First-principles data

- pyrite-type PtAs2: PBE mean atomic volume 18.6 Å³/atom [experimental value: volume 17.70 Å³/atom (diffraction)]
- CoCu3Al4 (space group P3m1): PET-OMat-S (machine-learned potential) mean atomic volume 13.6 Å³/atom